Formula	Space group	Case	Method	Remark	Result	measured
SnGe4STe4	R3m	+1.5% equibiaxial strain in (11-20)	rev-vdW-DF2	-	strain energy 2.700 meV per atom; half-trace of the in-plane stress tensor (compression negative) 1.099 GPa	-
VSn2S2Se4	Cm	+2.25% equibiaxial strain in (001), other strain components zero	DFT (LDA)	-	density of electronic states g(E) within roughly 0.2 eV on either side of the Fermi level 0.547 states/eV per atom; DOS spin polarization near EF 47.50 %; highest spin magnetic moment among all atomic sites 0.815 Bohr magnetons	-
Ti4NbN5	C2/m	+2% [100] uniaxial strain	LDA (VWN)	-	density of electronic states g(E) within roughly 0.2 eV on either side of the Fermi level 0.437 states/eV per atom	-
Ni3Fe	R-3m	-	LAK	-	density of electronic states g(E) within roughly 0.2 eV on either side of the Fermi level 0.784 states/eV per atom; ⟨vF⟩ 4.015 10⁵ m/s; DOS spin polarization near EF -68.71 %; highest spin magnetic moment among all atomic sites 2.876 Bohr magnetons	Ni3Fe (Cu3Au type (L1_2), Pm-3m): ordered moment = 2.97 μB (for Fe, 298 K, neutron diffraction and magnetization)
WZ InP	-	-	PET-MAD-S 1.6 (machine-learned potential)	without LO-TO splitting	highest optical phonon frequency at Γ 322 cm⁻¹	InP (zinc blende (B3), F-43m): highest zone-centre phonon = 306.9 cm⁻¹ (confocal micro-Raman)
Sc5Al3N8	R-3m	at 4 GPa	PBE0	-	theoretical Eg (direct) 3.410 eV	-
InGaAlP3	P3m1	-	GW (G₀W₀@LDA)	-	theoretical bandgap energy 1.86 eV	-
MgZnO2	Pmn21	-	DFT-PBE	-	ε(0) 7.8	-
Nb2V2CN3	Imm2	+1.5% [001] uniaxial strain	DFT-PBE	-	density of electronic states g(E) within roughly 0.2 eV on either side of the Fermi level 0.501 states/eV per atom	-
GaCl3	-	ultrathin sheet, cell parameters taken from ScCl3	DFT-HSE06	-	theoretical bandgap energy 5.09 eV	-
SnGeO4	Pmn21	-	HSE06@PBE	-	theoretical bandgap energy 2.37 eV	-
TaHfN	P4/nmm	-	MACE-MPA-0 (machine-learned potential)	-	compression modulus 195 GPa	-
corundum-type Ga2O3	-	-	HSE06@PBE	-	theoretical bandgap energy 4.40 eV	band gap = 5.1 eV (α, corundum)
M-type LuTaO4	C2/c	-1.5% biaxial strain in the (010) plane	DFT-PBE	-	volume 11.8 Å^3/atom	unstrained LuTaO4 (P2/c): volume = 11.92 Å³/atom (diffraction)
Sn2SSe	Pmn21	+0.5% uniaxial strain along [001]	rev-vdW-DF2	-	maximum first-shell bond length around sulfur 2.710 Å; average lateral strain -0.169 %	-
orthorhombic CrVO4	Cmcm	-1% [001] uniaxial strain	DFT-PBE	-	highest spin magnetic moment among all atomic sites 2.299 Bohr magnetons; strain energy 0.589 meV per atom; axial stress under uniaxial loading (tensile positive) -1.435 GPa	unstrained CrVO4 (Cmcm): ordered moment = 2.1 μB (for Cr, 4.2 K)
Ge2SnTiO6	P4mm	-	MACE-MPA-0 (machine-learned potential)	-	lowest zone-center optical phonon frequency (negative if imaginary) -122.5 cm⁻¹	-
NbMo3Se8	Imm2	-	PBE+D3(BJ)	-	ρ 7.017 g/cm3; avg. NN distance rNN 2.538 Å; unit-cell parameter a 3.318 Å; length of lattice vector b 25.14 Å; c-axis length 5.747 Å; mean distance d_avg of the 6 nearest atoms from the Nb site 2.567 Å	-
BiTaC2	P3m1	-	DFT (LDA)	doubtful: it includes the strain energy of another functional's geometry	ΔHf 0.81 eV per atom	-
zinc-blende AlP	F-43m	-	DFT-PBEsol	-	ε(0) 10.5	static permittivity = 9.8 (300 K)
GaAl4P3As2	Imm2	+3% biaxial strain in the (001) plane, other dimensions held	DFT-PBE	-	directional harmonic mean hole mass ⟨1/mh*⟩⁻¹ 0.244 m0; strain energy 19.42 meV per atom; half-trace of the in-plane stress tensor (compression negative) 4.498 GPa	-
GeSnO2	P4mm	-	HSE06@PBE	-	theoretical bandgap energy 1.40 eV	-
Sb2S3	C2/m	-1.5% uniaxial strain along [100]	PBE+D3(BJ)	-	strain energy 0.530 meV per atom; axial stress under uniaxial loading (tensile positive) -0.486 GPa	-
Pd2TeSeS2	Pc	-	DFT-HSE06	-	theoretical bandgap energy 1.14 eV	-